Simulation summary

Formula	Symmetry	System	Functional	Remark	Result	experimental value
Cr1 Mo2 S2 Se4	#156	biaxially strained by -2% in the (0001) plane	rVV10	not the ground state; doubtful; without LO-TO splitting	highest-frequency Γ mode without LO–TO splitting 453 cm^-1	-
K2 Pb1 Se1 Te1	#11	-	DSH+SOC	-	calculated bandgap 1.9 eV	-
Cu2ZrP2	P-3m1	-	WC	-	electronic density of states near the Fermi level (within about 0.2 eV) 0.148 states/eV per atom	-
Ag8 Cu1 Ni1	#65	biaxially strained by -1.5% in the (001) plane	EAM (force field)	-	volume per atom 16 Å³ per atom	-
Ge2 Ir1 Mg4 Rh1	#187	-	DFT-LDA	-	electronic density of states near the Fermi level (within about 0.2 eV) 0.324 states/eV per atom	-
Al1 Ga1 In2 Sb4	#38	-	GGA-PBEsol	-	volume per atom 32 Å³ per atom	-
La2 O1 Te2	#72	-	SCAN+rVV10	-	volume per atom 28 Å³ per atom	-
Au2In	Fd-3m	-	WC	-	formation energy 0.0 eV atom⁻¹	-
CaPbTi2O6	Pmm2	-	HSE	-	volume per atom 13 Å³ per atom	-
V3Ni2	I4/mmm	+2% uniaxial strain along [001]	r2SCAN+rVV10	-	electronic density of states near the Fermi level (within about 0.2 eV) 0.846 states/eV per atom; elastic strain energy 4.569 meV atom⁻¹; uniaxial tensile stress (negative in compression) 6.119 GPa	-
Ag2 Bi2 K1 Na2 Rb1	#6	-	GGA-PBEsol	-	volume per atom 32 Å³ per atom	-
Ag1 Au1 Mg2	#119	-	PET-OMAD-S (machine-learned potential)	-	formation energy -0.4 eV atom⁻¹	-
N4 Nb1 Ta1 Ti2	#156	-	SevenNet-l3i5 (machine-learned potential)	-	minimum optical phonon frequency ω<sub>min</sub> at the Γ point (imaginary modes negative) 62.24 cm^-1	-
Fe2 Hf3 Ni1	#123	+1% [100] uniaxial strain	HSE	-	electronic density of states near the Fermi level (within about 0.2 eV) 0.564 states/eV per atom; elastic strain energy 0.978 meV atom⁻¹; uniaxial tensile stress (negative in compression) 2.112 GPa	-
Cu1 In1 Y2	#225	-	GGA-PBEsol	-	bulk modulus B<sub>0</sub> 70 GPa	-
Co1 Zn1 Zr1	#74	-	GGA-PBEsol	-	formation energy -0.3 eV atom⁻¹	-
F1 La1 Pb1 S2	#129	-	GGA-PBEsol	-	formation energy -1.8 eV atom⁻¹	-
Ag2 Cu1 Sn1	#44	-	PET-OMat-S (machine-learned potential)	-	bulk modulus B<sub>0</sub> 81 GPa	-
TiPdZn2	F-43m	-	SCAN+rVV10	-	calculated bandgap 0.0 eV	-
Ga1 In1 S2 Te1	#9	-	PET-MAD-S 1.6 (machine-learned potential)	-	arithmetic mean of the Voigt and Reuss shear moduli 15.80 GPa; Young's modulus (Voigt–Reuss–Hill average) 38.86 GPa; highest zone-center phonon frequency of the computed cell 360.6 cm^-1; energy relative to the composition-weighted average of Ga<sub>2</sub>S<sub>2</sub>Te and In<sub>2</sub>S<sub>2</sub>Te in their I41md forms 0.325 meV atom⁻¹; Poisson's ratio (Voigt–Reuss–Hill average) 0.230; polycrystalline longitudinal sound velocity 3.223 km/s	-
K2HSBr	P21/m	-	GGA-PBEsol	-	harmonic average of the effective mass of holes over crystal directions 1.697 m_0; arithmetic mean of the Voigt and Reuss shear moduli 6.31 GPa; Young's modulus (Voigt–Reuss–Hill average) 16.61 GPa; Poisson's ratio (Voigt–Reuss–Hill average) 0.317; polycrystalline longitudinal sound velocity 3.189 km/s	-
Sn2Ge9C	P3m1	-	N12	-	formation energy 0.3 eV atom⁻¹	-
ScVO<sub>4</sub> (scandium vanadate)	#63	-	GGA-PBEsol	-	volume per atom 13 Å³ per atom	ScVO4 (I41/amd): volume 11.72 Å³/atom (diffraction)
Nb4 S1 Se3 Ti4	#107	-	r2SCAN+D3(BJ)	-	formation energy -0.9 eV atom⁻¹	-
Ca3 O4 Sr1	#221	ε<sub>biax</sub> = +3% in the (001) plane, all other strains zero	r²SCAN	-	elastic strain energy 20.06 meV atom⁻¹; ⟨σ<sub>∥</sub>⟩ (tension positive) 6.668 GPa	-
H6 Os1 Th1	#166	ε<sub>biax</sub> = +3% in the (10-10) plane, all other strains zero	r²SCAN	-	minimum optical phonon frequency ω<sub>min</sub> at the Γ point (imaginary modes negative) 39.93 cm^-1; mean electronic dielectric constant ε<sub>∞</sub> 8.030; zero-frequency electronic refractive index (directional average) 2.834	-
Cd2 Ge1 P4 Sn1	#82	biaxially strained by +2.4% in the (100) plane	GGA-PBEsol	-	minimum optical phonon frequency ω<sub>min</sub> at the Γ point (imaginary modes negative) 59.54 cm^-1	-
orthorhombic BeSiN2	Pna21	at 2.5 GPa	r²SCAN	-	a 4.954 Å; lattice parameter b 5.721 Å; lattice constant c 4.657 Å; density ρ 3.277 g/cm3; avg. NN distance r<sub>NN</sub> 1.737 Å; minimum first-shell distance around Be 1.753 Å	BeSiN2 (Pna21): a = 2.869, c = 4.668 Å (mean value; basic cell, superstructure ignored, on the paper's own axes); BeSiN2 (Pna21) at ambient pressure: density 3.24 g/cm³ (298 K, X-ray)
Ga2AlAsSb2	P3m1	+2.25% uniaxial strain along [0001]	PET-OMat-S (machine-learned potential)	-	volume per atom 28 Å³ per atom	-
C5 V2 W3	#187	-	GGA-PBEsol	-	formation energy -0.2 eV atom⁻¹	-
Ag1 Cd1 Sn1	#107	-	WC	-	electronic density of states near the Fermi level (within about 0.2 eV) 0.381 states/eV per atom	-
Nb2Cu	I4/mcm	-	HSE	without LO-TO splitting	highest-frequency Γ mode without LO–TO splitting 316 cm^-1	-